HSEsol predicts that ReAg8 (I4/mmm, tetragonal) has a calculated energy gap of 0.00 eV.

r2SCANh gives SiBr3 (R-3, rhombohedral) a calculated energy gap of 5.35 eV.

optPBE-vdW gives La2Pd2PBiO2 (P4mm, tetragonal) a calculated energy gap of 0.00 eV.

HSE06 hybrid DFT gives Rb3AuI2 (I4/mmm, tetragonal) a calculated energy gap of 3.53 eV.

HSE06@PBE gives BaZn2P2 (P-3m1) a calculated energy gap of 1.21 eV.

DD-RSH-CAM gives MgCd3Te4 (R3m, rhombohedral) a calculated energy gap of 2.16 eV.

WC predicts that SrCa5P3At3 (Cm, monoclinic) (under 4.5 GPa pressure) has a calculated energy gap of 1.36 eV.

DFT-LDA gives Sc2InN (R-3m, rhombohedral) a calculated energy gap of 0.00 eV.

HSE06 hybrid DFT predicts that MnRu3Ga2 (P-3m1) (on the lattice of MnNi3Ga2) has a calculated energy gap of 0.00 eV.

PBEsol0 gives Rb3As (Fm-3m, cubic) a calculated energy gap of 1.64 eV.

B3LYP gives SnFe2I6 (C2/m, monoclinic) a calculated energy gap of 1.87 eV.

GGA-PBEsol gives YPd (Cmcm) (+2.4% uniaxial strain along [010]) a calculated energy gap of 0.00 eV.

evGW@r2SCAN predicts that AgCuZnSiSe4 (I-4, tetragonal) has a calculated energy gap of 1.85 eV.

HSE06 hybrid DFT gives Mg2Hg5Se2Te5 (R3m, rhombohedral) a calculated energy gap of 0.00 eV.

DFT-LDA predicts that cubic GaN has a calculated energy gap of 1.88 eV. When GaN (F-43m) is measured, the band gap is 3.23 eV (cubic, 300 K).

MS-PBEl gives Au2CrO2 (P-3m1, trigonal) a calculated energy gap of 0.00 eV.

B3LYP gives CaInAlS4 (Cmcm, orthorhombic) a calculated energy gap of 2.92 eV.

GGA-PBEsol predicts that CaZn2Ga2 (Fmmm) has a calculated energy gap of 0.00 eV.

HISS gives NiAuSn4 (P4/mmm) a calculated energy gap of 0.00 eV.

HSE06 hybrid DFT gives Sr2MgAs2 (Cmc2_1, orthorhombic) a calculated energy gap of 1.85 eV.

PBEsol+D3(BJ) gives Cu7Si (Fm-3m, cubic) (+1% [110] uniaxial strain) a calculated energy gap of 0.00 eV.

revTPSS predicts that NaTlSe2 (R-3m) (on the lattice of NaTlS2) (remark: doubtful: the gap is so narrow that the bands may be crossed or inverted) has a calculated energy gap of 0.10 eV.

HSE06 hybrid DFT gives Ga3AlBP5 (R3m, rhombohedral) (-2.25% [11-20] uniaxial strain) a calculated energy gap of 1.47 eV.

B1WC predicts that Cs3PS3 (R3m, rhombohedral) has a calculated energy gap of 3.39 eV.

HSE06 hybrid DFT gives K2SrTa2O7 (I4/mmm, tetragonal) a calculated energy gap of 3.53 eV. As measured, it has a band gap of 3.8 eV (powder, diffuse reflectance).

GGA-PBEsol gives Ti2RhN (R-3m, rhombohedral) a calculated energy gap of 0.00 eV.

HSE06 hybrid DFT predicts that PtPdAgIn (Cmm2, orthorhombic) has a calculated energy gap of 0.00 eV.

r2SCAN+SOC gives Ba3In2O6 (I4/mmm, tetragonal) a calculated energy gap of 1.40 eV. Experiment gives it a band gap of 2.8 eV (tetragonal, powder).

HSE06 hybrid DFT predicts that IrAl5 (Pmmm, orthorhombic) ((010) in-plane biaxial strain of +2.4%) has a calculated energy gap of 0.00 eV.

r2SCAN0 gives rutile SnO2 (P42/mnm) a calculated energy gap of 4.38 eV. In the lab, it shows a band gap of 3.8 eV (rutile, powder, UV-vis-NIR diffuse reflectance).

SG4 gives LaAuGe2 (R-3m) a calculated energy gap of 0.00 eV.

PBEsol+SOC predicts that MoIr3 (P63/mmc) has a calculated energy gap of 0.00 eV.